Computed values

| Compound | Space group | Functional | Remark | Result | experimental value |
|---|---|---|---|---|---|
| BaCoF4 | Cmc21 | r²SCAN+D3 | in its own antiferromagnetic order | magnetic moment 0.00 μB per atom | - |
| Heusler AlNbNi2 | - | r²SCAN+rVV10 | - | cohesive energy 5.53 eV per atom | - |
| Cs3Sb2Br9 | P-3m1 | BLYP | - | lattice constant a 8.435 Å; lattice constant c 10.268 Å | a = 7.93, c = 9.716 Å |
| cubic O2U | Fm-3m | r²SCANh | - | theoretical band gap 1.75 eV | band gap = 2.3 eV |